tetragonal MnFePd₂ (space group #139), on the lattice of TiFePd2
functional: r²SCAN
polycrystalline longitudinal elastic wave velocity vl: 4.710 km s⁻¹
transverse acoustic velocity vT in polycrystalline form: 2.142 km s⁻¹
θD from elastic constants: 295.8 K

MnSe (space group P63/mmc)
functional: GGA-PBEsol
remark: not the ground state
polycrystalline longitudinal elastic wave velocity vl: 3.760 km s⁻¹
transverse acoustic velocity vT in polycrystalline form: 2.229 km s⁻¹
θD from elastic constants: 284.2 K
experiment: MnSe (cubic, Fm-3m): Debye temperature = 360 K

cubic PbO (space group #225)
functional: r²SCAN
polycrystalline longitudinal elastic wave velocity vl: 3.839 km s⁻¹
transverse acoustic velocity vT in polycrystalline form: 1.973 km s⁻¹
θD from elastic constants: 252.1 K

cubic Cs₂NaYbF₆ (space group #225)
functional: SevenNet-0 (machine-learned potential)
polycrystalline longitudinal elastic wave velocity vl: 3.240 km s⁻¹
transverse acoustic velocity vT in polycrystalline form: 1.739 km s⁻¹
θD from elastic constants: 215.7 K

ZnMg3S4 (space group P-43m)
functional: MACE-MPA-0 (machine-learned potential)
polycrystalline longitudinal elastic wave velocity vl: 3.650 km s⁻¹
transverse acoustic velocity vT in polycrystalline form: 2.127 km s⁻¹
θD from elastic constants: 239.4 K

Be4FeGe (space group F-43m), on the lattice of Be4FeSi
functional: GGA-PBEsol
polycrystalline longitudinal elastic wave velocity vl: 8.248 km s⁻¹
transverse acoustic velocity vT in polycrystalline form: 4.819 km s⁻¹
θD from elastic constants: 786.6 K

orthorhombic Ga₄Al₃Sb₄As₃ (space group #44)
functional: r²SCAN
polycrystalline longitudinal elastic wave velocity vl: 4.800 km s⁻¹
transverse acoustic velocity vT in polycrystalline form: 2.793 km s⁻¹
θD from elastic constants: 309.9 K

Ta2Co3NiSi4 (space group C222)
functional: GGA-PBEsol
polycrystalline longitudinal elastic wave velocity vl: 6.209 km s⁻¹
transverse acoustic velocity vT in polycrystalline form: 3.292 km s⁻¹
θD from elastic constants: 472.7 K

triclinic ordered MoSe₁.₅Te₀.₅ (space group #2), P-1 order with 46% unlike pairs
functional: rVV10
polycrystalline longitudinal elastic wave velocity vl: 3.315 km s⁻¹
transverse acoustic velocity vT in polycrystalline form: 1.749 km s⁻¹
θD from elastic constants: 204.6 K

ZrFe2Ge (space group Fm-3m)
functional: SevenNet-0 (machine-learned potential)
polycrystalline longitudinal elastic wave velocity vl: 5.080 km s⁻¹
transverse acoustic velocity vT in polycrystalline form: 1.827 km s⁻¹
θD from elastic constants: 257.2 K

tetragonal Cr₂Ir₂Co₂GaSi (space group #115)
functional: r²SCAN
polycrystalline longitudinal elastic wave velocity vl: 5.513 km s⁻¹
transverse acoustic velocity vT in polycrystalline form: 2.777 km s⁻¹
θD from elastic constants: 398.5 K

IrRh7 (space group Fm-3m)
functional: PET-MAD-S 1.6 (machine-learned potential)
polycrystalline longitudinal elastic wave velocity vl: 5.794 km s⁻¹
transverse acoustic velocity vT in polycrystalline form: 3.376 km s⁻¹
θD from elastic constants: 464.7 K

B1 CaO
functional: PET-OMat-S (machine-learned potential)
polycrystalline longitudinal elastic wave velocity vl: 7.883 km s⁻¹
transverse acoustic velocity vT in polycrystalline form: 4.687 km s⁻¹
θD from elastic constants: 638.5 K
experiment: longitudinal speed of sound = 8.15 km/s (rock salt, polycrystal), transverse speed of sound = 4.93 km/s (rock salt, polycrystal), Debye temperature = 654 K (lime, from elastic constants)

cubic TiPtPb (space group #216)
functional: GGA-PBEsol
polycrystalline longitudinal elastic wave velocity vl: 4.032 km s⁻¹
transverse acoustic velocity vT in polycrystalline form: 1.950 km s⁻¹
θD from elastic constants: 238.7 K

double perovskite Ba₂MnMoO₆
functional: GGA-PBEsol
remark: doubtful
polycrystalline longitudinal elastic wave velocity vl: 5.285 km s⁻¹
transverse acoustic velocity vT in polycrystalline form: 2.967 km s⁻¹
θD from elastic constants: 420.8 K

cubic Be₃CdS₄ (space group #215)
functional: PET-OMat-S (machine-learned potential)
polycrystalline longitudinal elastic wave velocity vl: 6.396 km s⁻¹
transverse acoustic velocity vT in polycrystalline form: 3.487 km s⁻¹
θD from elastic constants: 449.4 K

Ge3P4 (space group P-43m)
functional: PET-OMat-S (machine-learned potential)
polycrystalline longitudinal elastic wave velocity vl: 5.151 km s⁻¹
transverse acoustic velocity vT in polycrystalline form: 3.194 km s⁻¹
θD from elastic constants: 381.2 K

tetragonal TaNbWMo (space group #93)
functional: GGA-PBEsol
polycrystalline longitudinal elastic wave velocity vl: 5.098 km s⁻¹
transverse acoustic velocity vT in polycrystalline form: 2.501 km s⁻¹
θD from elastic constants: 329.1 K

monoclinic CoNi₄Cu₂ (space group #12)
functional: r²SCAN
polycrystalline longitudinal elastic wave velocity vl: 5.813 km s⁻¹
transverse acoustic velocity vT in polycrystalline form: 3.018 km s⁻¹
θD from elastic constants: 455.0 K

A15 Mo₃Ge
functional: MACE-MPA-0 (machine-learned potential)
polycrystalline longitudinal elastic wave velocity vl: 6.357 km s⁻¹
transverse acoustic velocity vT in polycrystalline form: 3.111 km s⁻¹
θD from elastic constants: 418.8 K
experiment: Debye temperature = 510 K (polycrystal, calorimetric, low-temperature specific heat)

cubic Sn₃P₄ (space group #215)
functional: PET-OMat-S (machine-learned potential)
polycrystalline longitudinal elastic wave velocity vl: 4.140 km s⁻¹
transverse acoustic velocity vT in polycrystalline form: 2.483 km s⁻¹
θD from elastic constants: 276.8 K

bcc Fe (space group Im-3m)
functional: EAM (force field)
polycrystalline longitudinal elastic wave velocity vl: 5.892 km s⁻¹
transverse acoustic velocity vT in polycrystalline form: 3.194 km s⁻¹
θD from elastic constants: 466.5 K
experiment: longitudinal speed of sound = 5.85 km/s (polycrystal, 293 K), transverse speed of sound = 3224 m/s (293 K, soft iron), Debye temperature = 457 K (calorimetric, from low-temperature heat capacity)

C11b NbSi₂
functional: GGA-PBEsol
polycrystalline longitudinal elastic wave velocity vl: 8.016 km s⁻¹
transverse acoustic velocity vT in polycrystalline form: 4.923 km s⁻¹
θD from elastic constants: 663.6 K
experiment: NbSi2 (P6222): Debye temperature = 608 K (calorimetric, low-temperature specific heat)

cubic Li₃AsSe₄ (space group #215)
functional: MACE-MPA-0 (machine-learned potential)
polycrystalline longitudinal elastic wave velocity vl: 3.063 km s⁻¹
transverse acoustic velocity vT in polycrystalline form: 1.679 km s⁻¹
θD from elastic constants: 189.7 K